| Crystal | Symmetry | Case | Functional | Remark | Result | observed |
|---|---|---|---|---|---|---|
| PtTaAs<sub>2</sub>I<sub>2</sub> | #6 | - | MS2 | - | DOS within ~0.2 eV of E<sub>F</sub> 0.403 states/eV per atom | - |
| TaBiPb<sub>2</sub>O<sub>6</sub> | #123 | with the lattice vectors of Ba<sub>2</sub>BiTaO<sub>6</sub> | r2SCAN | - | DOS within ~0.2 eV of E<sub>F</sub> 0.165 states/eV per atom | - |
| V<sub>4</sub>P<sub>2</sub>O | #187 | at p = 10 GPa | PBE | - | DOS within ~0.2 eV of E<sub>F</sub> 1.088 states/eV per atom | - |
| Sn<sub>4</sub>SiGe<sub>5</sub> | #44 | ε_[010] = -1.5%, uniaxial | PBE | - | DOS within ~0.2 eV of E<sub>F</sub> 0.099 states/eV per atom; strain energy 1.533 meV/atom; stress along the uniaxial loading direction (positive for tension) -1.110 GPa | - |
| antimony (Sb) | #194 | - | PBE | - | DOS within ~0.2 eV of E<sub>F</sub> 0.693 states/eV per atom; mean Fermi velocity ⟨v<sub>F</sub>⟩ 10.73 10⁵ m/s; energy relative to the Pm-3m phase 219.2 meV/atom | - |
| VOCl | - | sheet | PBE | - | DOS within ~0.2 eV of E<sub>F</sub> 0.758 states/eV per atom; spin polarization near E<sub>F</sub> 100 %; largest local magnetic moment (spin contribution) 1.875 μ_B | - |
| TaHfC<sub>2</sub> | #123 | - | PBE | - | DOS within ~0.2 eV of E<sub>F</sub> 0.272 states/eV per atom; modulus of rigidity (Hill average) 210.6 GPa; Young's modulus (Voigt–Reuss–Hill average) 506.0 GPa; C<sub>11</sub> 547.8 GPa; C<sub>12</sub> 179.6 GPa; C<sub>13</sub> 112.9 GPa | TaHfC2 (alloy, Fm-3m): Young's modulus = 559.3 GPa |
| tetrairon nitride (Fe<sub>4</sub>N) | #221 | ε_[001] = +1%, uniaxial | LDA (VWN) | - | DOS within ~0.2 eV of E<sub>F</sub> 1.121 states/eV per atom; spin polarization near E<sub>F</sub> -23.85 %; largest local magnetic moment (spin contribution) 2.821 μ_B | unstrained Fe4N (fcc, Pm-3m): ordered moment = 2.98 μB (for Fe, 300 K, one of two Fe sublattices) |
| Al<sub>2</sub>AgCuSc<sub>4</sub> | #123 | (001) biaxial strain, ε = -2% | LDA | - | DOS within ~0.2 eV of E<sub>F</sub> 0.906 states/eV per atom; strain energy 3.588 meV/atom; avg. in-plane stress (+ = tension) -1.484 GPa | - |
| Ga<sub>2</sub>SbCl | #187 | - | rev-vdW-DF2 | - | DOS within ~0.2 eV of E<sub>F</sub> 0.260 states/eV per atom | - |
| Au2CuInSn | P3m1 | - | revPBE | - | DOS within ~0.2 eV of E<sub>F</sub> 0.315 states/eV per atom | - |
| MoTiGe<sub>2</sub> | #187 | +2.4% (0001) biaxial strain, out-of-plane dimension fixed | rSCAN | - | DOS within ~0.2 eV of E<sub>F</sub> 0.639 states/eV per atom; mean Fermi velocity ⟨v<sub>F</sub>⟩ 3.651 10⁵ m/s | - |
| CSi3 | P3m1 | +5.4% shear strain between [0001] and [1-100] | PBEsol | - | DOS within ~0.2 eV of E<sub>F</sub> 0.252 states/eV per atom; mean Fermi velocity ⟨v<sub>F</sub>⟩ 5.772 10⁵ m/s; strain energy 7.821 meV/atom; shear stress σ<sub>s</sub> 3.168 GPa | - |
| Ni4SiGe3 | Pm | - | AM05+SOC | - | DOS within ~0.2 eV of E<sub>F</sub> 0.283 states/eV per atom | - |
| MoTaSe<sub>3</sub>Te | - | 2D slab | PBEsol | - | DOS within ~0.2 eV of E<sub>F</sub> 0.675 states/eV per atom | - |
| Ge<sub>7</sub>Si | #146 | [0001], [1-100] shear strain component = +2.25% | AM05 | - | DOS within ~0.2 eV of E<sub>F</sub> 0.150 states/eV per atom | - |
| NiAg | R-3m | - | PBE | doubtful | DOS within ~0.2 eV of E<sub>F</sub> 0.973 states/eV per atom; spin polarization near E<sub>F</sub> -44.90 % | - |
| NiPtAg<sub>2</sub> | #156 | - | SCAN | - | DOS within ~0.2 eV of E<sub>F</sub> 0.471 states/eV per atom; mean Fermi velocity ⟨v<sub>F</sub>⟩ 6.280 10⁵ m/s; spin polarization near E<sub>F</sub> -30.88 %; largest local magnetic moment (spin contribution) 1.106 μ_B | - |
| Hf<sub>2</sub>WZrN<sub>4</sub> | #164 | with the lattice vectors of ZrWMo<sub>2</sub>N<sub>4</sub> | PBE | - | DOS within ~0.2 eV of E<sub>F</sub> 0.400 states/eV per atom | - |
| A15 V3Ge | Pm-3n | - | revTPSS | - | DOS within ~0.2 eV of E<sub>F</sub> 1.421 states/eV per atom | - |
| TiSnN<sub>2</sub> | #166 | - | LAK | - | DOS within ~0.2 eV of E<sub>F</sub> 0.152 states/eV per atom; mean Fermi velocity ⟨v<sub>F</sub>⟩ 2.920 10⁵ m/s | - |
| CoFePdNi5 | P4/mmm | - | r²SCAN+rVV10 | - | DOS within ~0.2 eV of E<sub>F</sub> 1.132 states/eV per atom; spin polarization near E<sub>F</sub> -74.36 %; largest local magnetic moment (spin contribution) 3.257 μ_B | - |
| ReMoS<sub>4</sub> | #187 | - | PW91 | - | DOS within ~0.2 eV of E<sub>F</sub> 0.580 states/eV per atom | - |
| NbTiPb<sub>2</sub>O<sub>6</sub> | #123 | - | rSCAN | - | DOS within ~0.2 eV of E<sub>F</sub> 0.234 states/eV per atom | - |